DFT results

| Crystal | Symmetry | System | Method | Remark | Result | expt. |
|---|---|---|---|---|---|---|
| zinc blende AlN with Gd on 4.17% of the cation sites | - | stress-free, one quasi-random Al46Gd2N48 cell | DFT-r2SCAN | the same calculation in HSE06 missed its lab check; 4f levels left out | computed band gap E$_g$ (counting any defect levels) 3.7 eV | - |
| perovskite polymorph of SrZrO$_3$ | - | (001) film at -2% biaxial strain, space group P21/m | DD-PBE0 on r2SCAN+rVV10 geometries | not checked against measurements | computed band gap E$_g$ 5.8 eV | - |
| 180-degree domain wall lying in (100) in ferroelectric Pca21 HfO$_2$ | - | with the tetragonal pattern kept and the polar layers in register, strained across the polar axis by -1.5% along a and 0% along b | r2SCAN+rVV10 | not checked against measurements | computed band gap E$_g$ (of a single domain, on the supercell's k-mesh) 5.0 eV; computed band gap E$_g$ (with the walls, on the supercell's k-mesh) 4.8 eV; VBM shift relative to a single domain 0.07 eV; conduction band minimum relative to that of a single domain -0.14 eV | - |
| wurtzite GaN with Gd on 16.7% of the cation sites | - | stress-free, one quasi-random Ga40Gd8N48 cell | DFT-HSE06 | this method missed its lab check; 4f levels left out | computed band gap E$_g$ (counting any defect levels) 3.1 eV | - |
| RP-phase Sr$_2$TiO$_4$ with 2 Sn_Ti per 4 f.u. | - | lowest arrangement found, stress-free, space group Cmmm | DD-PBE0 on r2SCAN+rVV10 geometries | not checked against measurements; its symmetry isn't settled | computed band gap E$_g$ 5.5 eV | - |
| Ruddlesden-Popper Sr$_2$TiO$_4$ | I4/mmm | - | DD-PBE0 on r2SCAN+rVV10 geometries | - | computed band gap E$_g$ 3.8 eV | band gap = 3.25 eV (powder, photoelectrochemical photocurrent spectrum) |
| monoclinic HfO$_2$, space group P21/c, with Gd on 12.5% and Ta on 12.5% of cation sites | - | stress-free, one quasi-random Hf24Gd4Ta4O64 cell | r2SCAN+rVV10 | not checked against measurements; 4f levels left out | computed band gap E$_g$ (counting any defect levels) 3.9 eV | - |
| SrHfO$_3$ perovskite with 2 N on O sites and 1 oxygen vacancy per 8 f.u. | - | lowest arrangement found, stress-free, space group P1 | r2SCAN+rVV10 | not checked against measurements | computed band gap E$_g$ 2.6 eV | - |